Computed values

We ran HSE on MoBi2O6 (Aea2) and found that its V/N is 14 A^3/atom. Measurements on MoBi2O6 (Pca21) find a volume of 13.59 Å³/atom (diffraction). When RhAuAg2S4 (P2/m) is calculated with HSE, the V/N is 20 A^3/atom. When zinc-blende Ge0.5Si0.5 is calculated with HSEsol, the V/N is 21 A^3/atom. When Ta4InBi3O16 (P1) is calculated with HSE, the V/N is 13 A^3/atom. When CdCs6GeSb4 (P21/m) is calculated with r²SCAN, the V/N is 50 A^3/atom. We ran r²SCAN+rVV10 on TiCu2Rb2Te4 (P42/mcm) and found that its V/N is 30 A^3/atom. We ran vdW-DF3-opt2 on NbTeS4 (Cmc21) and found that its V/N is 23 A^3/atom. When SrGeO3 (Pm-3m) is calculated with r²SCAN+rVV10, the V/N is 11 A^3/atom. In experiments on SrGeO3 (C2/c), the volume is 15.91 Å³/atom (293 K, diffraction). We ran r²SCAN on Ti3ON3 (I-43m) and found that its V/N is 11 A^3/atom. We ran r²SCAN on BeMgS2 (P41212) and found that its V/N is 19 A^3/atom. When InTeO3F (P21/c) is calculated with r²SCAN, the V/N is 15 A^3/atom. In the lab, InTeO3F (P21/c) shows a volume of 14.35 Å³/atom (293 K, diffraction). When HfMoSi (P4/nmm) is calculated with r²SCAN, the V/N is 17 A^3/atom.